Simulation summary

According to DFT (LDA), KCuHfS₃ (space group Cmcm, #63) has a calculated band gap of 0.68 eV. When it is measured, the optical gap is 1.7 eV (roughly, at an unstated temperature, by diffuse reflectance, on a powder).
At the DFT (LDA) level, a Bi atom occupying a Sn lattice site (6-fold site) in AgIn₃Sn₂S₈ (space group R3m, #160) (on 1 of 4 sublattice sites) shows a density of states N(E) averaged over approximately EF ± 0.4 eV of 0.084 states/eV per atom.
According to N12, a neutral missing Sc atom in Sc₂Ga₅Al (space group Pbam, #55) (32-atom supercell, referenced to the pure elements) (remark: doubtful: it includes the strain energy of another functional's geometry) has a formation energy E_f of 2.55 eV.
At the DFT (r2SCAN) level, ScCrS3 (space group R-3) shows a calculated max. energy gap near EF of 1.181 eV and a calculated gap between the highest occupied and lowest unoccupied levels of 1.181 eV.
At the MACE-MPA-0 (machine-learned potential) level, a sheet of CuClI (space group C2/m) (1 layer) (remark: doubtful: it includes the strain energy of another functional's geometry) shows a formation energy per atom of -0.44 eV atom⁻¹.
At the r²SCAN+rVV10 level, a two-dimensional (2D) nanosheet of Ge₂Si₃C₅ (space group Imm2, #44) (number of layers: 1) shows a density of states N(E) averaged over approximately EF ± 0.2 eV of 0.113 states/eV per atom.
According to r²SCAN+rVV10, Ca₂V₃O₈ (space group C2/m, #12) has a magnetization M of 0.23 μ_B/atom.
At the DD-RSH-CAM level, a Se atom occupying a Te lattice site in ZrOTe (space group P4/nmm, #129) (on 1 of 8 sublattice sites) shows a calculated max. energy gap near EF of 1.359 eV and a calculated gap between the highest occupied and lowest unoccupied levels of 1.359 eV.